| formula | symmetry | case | theory | remark | result | observed |
|---|---|---|---|---|---|---|
| MnBi<sub>2</sub>Te<sub>4</sub> | - | nanosheet, biaxially strained in plane by +0.8% | PBEsol | - | electron affinity 4.2 eV | - |
| Mo<sub>2</sub>NbW<sub>2</sub>C<sub>5</sub> | R-3m, No. 166 | at 10 GPa | MS2 | - | volume 10 Å³/atom | - |
| BaIn<sub>2</sub>HfO<sub>6</sub> | P4/mmm, No. 123 | - | r²SCAN+rVV10 | doubtful: it includes the strain energy of another functional's geometry | formation energy -2.1 eV/atom | - |
| Y<sub>2</sub>AlN<sub>3</sub> | P6<sub>3</sub>mc, No. 186 | - | optB88-vdW | - | volume 16 Å³/atom | - |
| LiTiO2 | R3m | - | r²SCAN | - | volume 9 Å³/atom | - |
| Hf<sub>2</sub>N<sub>2</sub>O | Cm, No. 8 | sheared by +2.25% between the [010] and [100] axes | PET-OMAD-S (machine-learned potential) | - | energy relative to the unstrained cell 2.502 meV/atom; shear stress 3.106 GPa | - |
| MoCo3GeSi3 | R3 | - | LDA | - | density of states within about 0.2 eV of the Fermi level 0.724 states/eV per atom | - |
| BiOI | - | nanosheet | LDA | - | calculated smallest direct gap 1.985 eV | - |
| GeSi<sub>2</sub>N<sub>4</sub> | P2<sub>1</sub>/m, No. 11 | (001) in-plane biaxial strain of -3.6% | r²SCAN | - | calculated band gap 4.3 eV | - |
| BeZnSeTe | P3m1 | - | PET-MAD-S 1.6 (machine-learned potential) | - | elastic constant C44 27.96 GPa; Poisson's ratio (Hill average) 0.265; longitudinal speed of sound in a polycrystal 4.365 km/s; transverse speed of sound in a polycrystal 2.467 km/s; elastic Debye temperature 287.8 K | - |
| PbCd6HgSe8 | Pm | - | HSE06@PBE | - | calculated smallest direct gap 1.534 eV | - |
| Re<sub>2</sub>SSe<sub>3</sub> | P-6m2, No. 187 | - | PBE+D3(BJ) | without LO-TO splitting | highest zone-center phonon 360 cm-1 | - |
| Ge<sub>4</sub>C | C2/m, No. 12 | - | PW91 | doubtful: it includes the strain energy of another functional's geometry | formation energy 0.4 eV/atom | - |
| Li<sub>2</sub>PtF<sub>6</sub> | P4<sub>2</sub>/mnm, No. 136 | (001) in-plane biaxial strain of +2% | PBE | doubtful | electron effective mass 2.43 m_e | - |
| Cu<sub>3</sub>TaTe<sub>3</sub>Se | R3m, No. 160 | (10-10) in-plane biaxial strain of -1.2% | PET-OMat-S+D3(BJ) (machine-learned potential) | - | energy relative to the unstrained cell 1.523 meV/atom; mean in-plane stress, positive in tension -0.918 GPa | - |
| ZrNBr | - | nanosheet | LDA | - | hole mass (harmonic mean over directions) 1.541 m_e | - |
| Ge<sub>3</sub>Si<sub>3</sub>N<sub>8</sub> | Pm, No. 6 | (010) in-plane biaxial strain of +2% | PBEsol | - | volume 12 Å³/atom | - |
| K6CdCl8 | Fm-3m | - | PBE | - | formation energy -1.8 eV/atom | - |
| Sc<sub>2</sub>V<sub>2</sub>GeSi | P4mm, No. 99 | ε_[100] = -2%, uniaxial | PBE | - | magnetic moment 0.1 μB/atom | - |
| HfZr<sub>3</sub>S<sub>8</sub> | Pmm2, No. 25 | - | PBE | without LO-TO splitting | highest zone-center phonon 364 cm-1 | - |
| In<sub>2</sub>AlP<sub>2</sub>Sb | Imm2, No. 44 | (100) in-plane biaxial strain of +1.5% | PET-OMAD-S (machine-learned potential) | - | volume 27 Å³/atom | - |
| HfZrCN | Pm, No. 6 | ε_[010] = +1%, uniaxial | PET-OMat-S (machine-learned potential) | - | volume 12 Å³/atom | - |
| CuNi<sub>4</sub>FeS<sub>8</sub> | F-43m, No. 216 | - | MACE-MPA-0 (machine-learned potential) | - | shear modulus (Hill average) 47.81 GPa; Young's modulus (Hill average) 125.2 GPa; elastic constant C11 179.4 GPa; elastic constant C12 74.67 GPa; elastic constant C44 44.99 GPa; Poisson's ratio (Hill average) 0.310 | - |
| LaNbO<sub>4</sub> | I4<sub>1</sub>/a, No. 88 | - | HSE06 | - | calculated smallest direct gap 5.780 eV | LaNbO4 (C2/c): optical gap 4.35 eV (from a fit that allows for excitons, at an unstated temperature, by diffuse reflectance, on a powder) |